Simulation summary

monoclinic RhSnTe (space group P2₁/c, No. 14), ε_biax = +1.5% in the (010) plane / hybrid DFT (HSE06) / V/N: 22.6 Å³/atom
orthorhombic Cd₃Cu₂InMg₂ (space group C222, No. 21) / vdW-DF-C09 / V/N: 18.0 Å³/atom
rhombohedral ordered Cd₀.₂₅Zn₀.₇₅O (space group R3̄m, No. 166), ε_biax = +2% in the (0001) plane / DFT (PBEsol) / V/N: 10.8 Å³/atom
tetragonal CuNb₂Ti (space group P4mm, No. 99) / PET-OMat-S (machine-learned potential) / V/N: 16.5 Å³/atom
AgAlO2 (space group P63/mmc) / DFT (PBEsol) / V/N: 11.0 Å³/atom [measured: volume = 11.09 Å³/atom (diffraction)]
tetragonal ordered Sn₀.₅Si₂.₅N₄ (space group I4̄, No. 82) / DFT (LDA) / V/N: 10.3 Å³/atom
monoclinic AlKS₂ (space group C2, No. 5) / PET-MAD-S 1.6 (machine-learned potential) / V/N: 30.3 Å³/atom
CoFeAl (space group I4mm) / revTPSS / V/N: 11.5 Å³/atom
K2SnHfSe4 (space group P2/m), P2/m order with 46% unlike pairs / PET-OMat-S (machine-learned potential) / V/N: 28.9 Å³/atom
RuW3C2N2 (space group P3m1) / DFT (PBEsol) / V/N: 10.2 Å³/atom
rhombohedral C₃Ga₂Nb₅ (space group R3̄m, No. 166) / SG4 / V/N: 13.5 Å³/atom
orthorhombic hafnium dioxide (HfO₂) (space group Pca2₁, No. 29) / DFT (r2SCAN) / V/N: 11.1 Å³/atom [measured: HfO2 (P21/c): volume = 11.53 Å³/atom (diffraction)]
tetragonal F₇K₃Mg₂ (space group I4/mmm, No. 139), ε_biax = -1% in the (001) plane / DFT (PBEsol) / V/N: 13.7 Å³/atom
tetragonal Hf₂InSc₄Tl (space group P4/mmm, No. 123) / hybrid DFT (HSE06) / V/N: 23.1 Å³/atom
monoclinic CoRh₅Sc₄Sn₄ (space group Pm, No. 6) / PET-OMat-S (machine-learned potential) / V/N: 18.3 Å³/atom
monoclinic AsLiSSe (space group Cm, No. 8) / SCAN / V/N: 20.5 Å³/atom